Calculated properties

Task: estimate the PET-OMAD-S (machine-learned potential) result for CuInS2 (R3m).
Answer: V/N 20.7 Å3/atom
Experimentally, CuInS2 (I-42d) has a volume of 21.20 Å³/atom (diffraction).

Q: What does DFT-PBEsol give for Ta2V (P-3m1)?
A: The V/N is 16.2 Å3/atom.

Task: estimate the DFT-r2SCAN result for MgCa2O3 (Immm).
Answer: formation energy -3.07 eV/atom

Q: What does DFT (LDA) give for Tl2SBr5Cl (I4mm) (remark: doubtful)?
A: The hole effective mass (harmonic mean over directions) is 0.848 m₀.

Q: What does EAM (force field) give for Ta4Pt3 (P6/mmm)?
A: The elastic constant C44 is 33.61 GPa, the Poisson's ratio (Voigt–Reuss–Hill average) is 0.377, the polycrystalline longitudinal elastic wave velocity vl is 3.729 km s⁻¹, the transverse wave speed cT in a polycrystalline solid is 1.656 km s⁻¹ and the Debye temperature from elastic constants is 214.7 K.

Q: What does DFT-HSE06 give for Al3HgZn2Sc6 (Cmmm)?
A: The N(E) within ~0.4 eV of EF is 0.439 states/eV per atom, the highest Γ-point phonon frequency of the simulation cell is 307.6 cm^-1 and the formation energy referenced to the P4/mmm phases of Sc2ZnAl and Sc2HgAl is 3.931 meV per atom.

Q: What does DFT-r2SCAN give for La2Zn (Cmcm) (lattice fixed to that of MgLa2)?
A: The N(E) within ~0.2 eV of EF is 1.133 states/eV per atom.

Task: estimate the DFT-PBEsol result for Ti4S3O3 (C2).
Answer: V/N 13.9 Å3/atom